DFT results

According to r2SCAN, the La2HfVN5(100) surface [Cmc2_1] (terminated by La2HfVN5 over La2HfVN5) has a surface energy of 1.90 J/m^2.
At the r2SCAN level, the Sc3Rh4Cu(11-20) surface [R-3m] (terminated by Sc3Rh4Cu over Sc3Rh4Cu) shows a work function of 3.98 eV.
At the r2SCAN+rVV10 with HSE06 band edges level, an interstitial H atom in SbOF3 [P-1] shows an ε(+1/-1) − E_v of 3.71 eV and an E_c − ε(+1/-1) of 1.18 eV.
At the r2SCAN with HSE06 band edges level, an Y vacancy defect in LaY7O12 [C2/c] (4e site at (0, 0.72, 0.25), most favorable growth conditions for the defect) (remark: further charges may be stable) shows a midgap formation energy of 2.26 eV.
According to r2SCAN, the random-alloy phase of MnRh0.75Ir0.25 [Pm-3m] has a ΔE_f of -0.41 eV per atom.
According to r2SCAN+rVV10, the WZ indium(III) phosphide(21-30) surface (terminated by InP over InP, from the bulk band edges) has an electron affinity (EA) of 4.20 eV. In experiments on InP (cubic, F-43m), the electron affinity is 4.4 eV.
According to r2SCAN with HSE06 band edges, an interstitial Li atom in brookite (titania) (defect formation energy minimized over growth conditions) (remark: further charges may be stable) has a midgap formation energy of -1.15 eV.
According to r2SCAN, the Rh5Ga2As(010) surface [Pbam] (terminated by half a plane of RhAs over Rh) has a work function of 4.62 eV.
At the r2SCAN level, a single arsenic impurity atom in orthorhombic TiNiSi (remark: it replaces Si; with a chemical potential of -1.8 eV for the replaced atom) shows an enthalpy of solution from the pure element of -1.84 eV.
According to r2SCAN, the Ba3LaPt2O9(100) surface [C2/c] (terminated by 2 O over O) has a surface energy of 0.98 J/m^2.
According to r2SCAN+rVV10, the monoclinic cesium trichlorostannate(011) surface (terminated by Cl over Sn, Cl and Sn, from the bulk band edges) has an electron affinity (EA) of 3.05 eV. Experimentally, CsSnCl3 (Pm-3m) has an electron affinity of 3.47 eV (film, IPES aligned with DFT DOS).
According to r2SCAN, vacancy-mediated Y self-diffusion in bixbyite yttrium(III) oxide (3- charge state) (remark: not checked against measurements) has a migration energy for a next-nearest-neighbour jump of 3.53 Å of 2.86 eV.
At the r2SCAN level, the NiMnSe2(10-12) surface [P-3m1] (terminated by Se over NiMn) shows a surface energy of 0.61 J/m^2.
According to HSE06, substitutional C on the P site in Sr2ZnP2 [Ibam] has an ε(+2/0) − E_v of 0.14 eV, an E_c − ε(+2/0) of 1.25 eV, an ε(0/-1) − E_v of 0.78 eV and an E_c − ε(0/-1) of 0.62 eV.
According to r2SCAN with HSE06 band edges, C on O's site in Y2SiO5 [P21/c] (site 4e at 0.29 0.07 0.34) has a number of unpaired electrons (q = +4) of 0.00, a number of unpaired electrons (q = +3) of 1, a number of unpaired electrons (q = +2) of 0.00, a number of unpaired electrons (q = +1) of 1, a number of unpaired electrons (q = 0) of 0.00 and a number of unpaired electrons (q = -1) of 1.
According to r2SCAN+rVV10, a single cobalt impurity atom in rhombohedral elemental antimony (remark: it replaces Sb) has an enthalpy of solution from the pure element of 1.54 eV, a solution energy at the solubility limit of 2.15 eV, a ΔV on adding the solute of -24.6 Å³ per solute atom and a magnetic moment of the solute atom of 1.6 μB.